DFT results

MgSe2Zn in R-3m, no. 166, under uniaxial strain of -2% in the [0001] direction
functional: GGA-PBEsol
remark: without LO-TO splitting
maximum zone-center phonon frequency (no LO-TO splitting): 289 cm^-1

Cd6SSe3Te2 in C2/m, no. 12
functional: PET-MAD-S 1.6 (machine-learned potential)
isotropic shear modulus μ (Hill approximation): 26.23 GPa
Young's modulus (Voigt–Reuss–Hill average): 67.73 GPa
polycrystalline Poisson's ratio ν (Hill average): 0.291
longitudinal wave velocity of the polycrystalline aggregate: 3.617 km s⁻¹
transverse elastic wave velocity in the polycrystal: 1.963 km s⁻¹
Θ_D (elastic): 224.9 K

GeBi2STe3 in R3m
functional: DFT-LDA
bulk modulus K: 45 GPa

AlN8ScY6 in C2/m, no. 12
functional: PET-MAD-S 1.6+D3(BJ) (machine-learned potential)
isotropic shear modulus μ (Hill approximation): 108.5 GPa
Young's modulus (Voigt–Reuss–Hill average): 266.7 GPa

AuAgNi2In2 in P-6m2
functional: GGA-PBEsol
remark: doubtful
mean density of states in a window of roughly ±0.2 eV centred on E_F: 0.538 states/eV per atom

La3AgSiS7 in P63
functional: HSE
computed lowest direct band-gap energy E_dir: 3.097 eV

SnGe4Se5 in Cm, -3% biaxial strain in the (001) plane
functional: MACE-MPA-0 (machine-learned potential)
V/N: 25 Å³/atom

alpha-LiFeO2-type lithium indium oxide, -3.6% biaxial (001) strain at constant perpendicular cell length
functional: PET-MAD-S 1.6 (machine-learned potential)
remark: without LO-TO splitting
maximum zone-center phonon frequency (no LO-TO splitting): 686 cm^-1

TiCu3O4 in P2/m
functional: LDA+U
largest atomic spin magnetic moment: 0.684 μB

CdZnS2 in P3m1, +2.4% biaxial strain in the (0001) plane
functional: AM05
V/N: 23 Å³/atom

hexagonal-diamond Ge in P63/mmc, +2.4% uniaxial strain along [11-20], other dimensions held
functional: AM05
energy relative to the unstrained structure: 5.012 meV atom⁻¹
applied uniaxial stress (σ > 0 for tension): 2.885 GPa

Au3CuSn4 in P2/m, no. 10
functional: r²SCAN
V/N: 22 Å³/atom

zirconium disulfide, 2D slab, +0.75% uniaxial strain along the shortest lattice vector
functional: HSE
computed lowest direct band-gap energy E_dir: 2.478 eV

CuO2Sn in P4mm, no. 99
functional: DFT-LDA
mean density of states in a window of roughly ±0.2 eV centred on E_F: 0.493 states/eV per atom
avg. Fermi velocity v_F: 3.058 10⁵ m/s

MoNb3S8 in R3m, no. 160
functional: DFT-LDA
remark: doubtful
mean density of states in a window of roughly ±0.4 eV centred on E_F: 0.569 states/eV per atom

W5Ge3 in P63/mcm
functional: PET-OMat-S (machine-learned potential)
isotropic shear modulus μ (Hill approximation): 59.13 GPa
Young's modulus (Voigt–Reuss–Hill average): 162.5 GPa
C11: 303.9 GPa
C12: 197.6 GPa
C13: 144.0 GPa
C33: 361.1 GPa

Hf3O8Sn in P2/m, no. 10, P = 3 GPa
functional: GGA-PBE
conduction-band effective mass: 0.59 m0

tungsten sulfoselenide, 2D slab
functional: GGA-PBE
formation enthalpy: -0.7 eV/atom

Mo2Se3Te in P3m1, no. 156, under uniaxial strain of -0.75% in the [0001] direction
functional: PBE+D3(BJ)
V/N: 21 Å³/atom

IrMoO4 in Cmmm, no. 65, P = 15 GPa
functional: GGA-PBE
remark: not the ground state
maximum first-shell O–neighbour separation r_max: 1.998 angstrom
volumetric change: -5.191 %

MnNi2 in I4/mmm, no. 139
functional: SevenNet-l3i5 (machine-learned potential)
remark: not the ground state; without LO-TO splitting
maximum zone-center phonon frequency (no LO-TO splitting): 327 cm^-1

L12 MnPt3 in Pm-3m, no. 221, P = 6 GPa
functional: DFT-LDA
mean density of states in a window of roughly ±0.2 eV centred on E_F: 0.900 states/eV per atom
avg. Fermi velocity v_F: 3.800 10⁵ m/s
spin polarization near the Fermi level: 40.56 %
largest atomic spin magnetic moment: 3.399 μB
measured: MnPt3 (Cu3Au type, Pm-3m) at ambient pressure: ordered moment = 3.64 μB (for Mn)

yttrium chloride, 2D slab
functional: SevenNet-0 (machine-learned potential)
mean 2D Young's modulus: 12.25 N/m

BaCaTi2O6 in P4/mmm
functional: MACE-MPA-0+D3(BJ) (machine-learned potential)
V/N: 12 Å³/atom

Si11Sn in R3, no. 146
functional: r²SCAN
lowest optical phonon frequency at Γ (imaginary shown as negative): 90.11 cm^-1

O8TaW3 in Pmmm, no. 47
functional: GGA-PBEsol
computed energy band gap: 0.0 eV

FeRuSe4 in P2/m, no. 10
functional: DFT-LDA
ρ: 7.883 g/cm3
average nearest-neighbour interatomic distance: 2.344 angstrom
a-axis length: 4.767 angstrom
b: 3.615 angstrom
lattice parameter c: 5.779 angstrom
angle β between the conventional lattice vectors a and c: 90.07 °

Mg4N8SiSnZr2 in P1, no. 1, in the Mg4Ge2SnSiN8 lattice
functional: HSE06@PBE
computed energy band gap: 4.0 eV

GaO4V2 in Fd-3m, no. 227
functional: PET-MAD-S 1.6 (machine-learned potential)
V/N: 10 Å³/atom

Hf3O8Zr in I-42m, no. 121
functional: MACE-MPA-0 (machine-learned potential)
V/N: 11 Å³/atom

Pt3S6Se2Ti in P3m1, no. 156, biaxially strained by -1.2% in the (0001) plane
functional: PBE+D3(BJ)
a-axis length: 3.537 angstrom
lattice parameter c: 20.38 angstrom
ρ: 7.396 g/cm3
average nearest-neighbour interatomic distance: 2.420 angstrom
minimum first-shell coordination distance d_min of Se: 2.470 angstrom
maximum first-shell Se–neighbour separation r_max: 2.476 angstrom

AuGdIn in P-62m, no. 189
functional: GGA-PBE
V/N: 24 Å³/atom
measured: volume = 22.73 Å³/atom (diffraction)